AK13 run on BaMgOS (No. 186) finished: calculated direct gap E_g,dir = 5.581 eV
r²SCAN run on TiSe2 (P21/c) finished: V/N = 21.0 Å^3/atom; vs observed: TiSe2 (P-3m1): volume = 21.60 Å³/atom (diffraction)
r2SCAN+rVV10+SOC run on HfCuSn (P-6m2) finished: V/N = 18.1 Å^3/atom
LDA run on Zr3S4Se2 (No. 157) finished: heat of formation = -1.59 eV/atom
r2SCAN+D3(BJ) run on ZrPt2S5Se (No. 156) finished: calculated density = 6.558 g/cm^3, mean distance to the closest neighbouring atom = 2.461 Å, lattice parameter a = 3.611 Å, cell length c = 16.16 Å, mean Pt-site bond distance (CN = 6) = 2.423 Å
rSCAN run on ZnIn2S2TeSe (No. 1) (remark: doubtful: it includes the strain energy of another functional's geometry) finished: heat of formation = -0.71 eV/atom
LDA run on Cs2KAt3 (No. 164) (remark: without LO-TO splitting) finished: highest optical phonon frequency at Γ = 115 cm-1
PBEsol run on ZrHfGa6 (No. 123) finished: electron-phonon resistivity at 300 K = 12.3 micro-ohm cm
r²SCAN run on Ca2MgSe3 (No. 164) finished: elastic stiffness constant C13 = 33.91 GPa, elastic stiffness constant C33 = 103.1 GPa, elastic stiffness constant C44 = 39.80 GPa, ν_VRH = 0.236, isotropic aggregate V_P = 5.174 km s⁻¹, polycrystalline transverse sound velocity = 3.040 km s⁻¹
r²SCAN run on Ti3C2 (No. 164) finished: ab-plane electron-phonon resistivity at 300 K = 33.33 micro-ohm cm, e-ph resistivity at 300 K (I ∥ c) = 94.63 micro-ohm cm, electron-phonon coupling parameter = 0.608, 300 K electron mean free path = 4.908 nm
PBEsol+SOC run on Re4S3Se5 (No. 156), same cell size and shape as W4S3Se5 finished: calculated electronic band gap = 0.00 eV
MACE-MPA-0 (machine-learned potential) run on Cd3ZnSe3Te (No. 8), uniaxial strain ∥ [100]: -0.75% finished: total energy per atom referenced to zero strain = 0.233 meV per atom, longitudinal stress in uniaxial tension (+) or compression (−) = -0.330 GPa
HSE06+BSE run on Cs2Li2SSe (No. 99) finished: binding energy of the lowest zero-momentum exciton = 0.459 eV, E_X (lowest bright state) = 2.957 eV, refractive index at λ = 589 nm from the Bethe–Salpeter equation = 2.254
PBEsol run on AgHg2BSe4 (No. 82), ε_biax = +0.8% in the (001) plane finished: lowest Γ-point phonon frequency excluding acoustic modes (imaginary reported as negative) = 16.50 cm-1
r²SCAN run on Pb2Sb2O4BrCl (No. 38), uniaxial strain ∥ [001]: +0.8% finished: longest Cl bond length in the first coordination shell = 3.787 Å, average transverse strain = -0.153 %
r²SCAN run on ScAl2N3 (No. 119) finished: V/N = 11.7 Å^3/atom
LDA run on LiYRhAs (No. 216) finished: effective mass of electrons = 0.69 m0
mBJ run on YHOSe (P21/m) finished: calculated electronic band gap = 3.06 eV
HSE06 run on Sc2SbTe (No. 123) (remark: doubtful: it includes the strain energy of another functional's geometry) finished: heat of formation = -1.23 eV/atom
r2SCAN+D4 run on In2TeS (No. 31), uniaxial strain ∥ [001]: -1% finished: relative permittivity ε_r (electronic contribution, averaged over directions) = 9.520, static refractive index n(0) averaged over directions = 3.086
optB86b-vdW run on Y2Si (No. 140) finished: average DOS within approximately ±0.2 eV of the Fermi level = 1.574 states/eV per atom
MACE-MPA-0 (machine-learned potential) run on Mg4IrAuIn2 (No. 187) finished: K_0 = 71 GPa
PBEsol run on CaWO4 (I41/a), +2% uniaxial strain along [001] finished: lowest Γ-point phonon frequency excluding acoustic modes (imaginary reported as negative) = 72.60 cm-1, relative permittivity ε_r (electronic contribution, averaged over directions) = 3.887, static refractive index n(0) averaged over directions = 1.972, linear birefringence (e-ray index minus o-ray index) = 0.023; vs observed: unstrained CaWO4 (scheelite, I41/a): electronic permittivity = 3.75 (along c), refractive index = 1.9 (at 589 nm), size of the birefringence = 0.016 (at 589 nm, natural)
PBEsol+D3(BJ)-ATM run on BeCdO2 (No. 122), under an applied pressure of 3 GPa finished: lowest Γ-point phonon frequency excluding acoustic modes (imaginary reported as negative) = 118.6 cm-1, relative permittivity ε_r (electronic contribution, averaged over directions) = 4.736, static refractive index n(0) averaged over directions = 2.176, linear birefringence (e-ray index minus o-ray index) = -0.013